Simulation summary

[LDA] β-indium monoselenide, two-dimensional (2D) nanosheet, thickness 1 layer: electron affinity χ = 4.73 eV; vs experimental value: InSe (layered, R3m): electron affinity = 4.45 eV (few layers)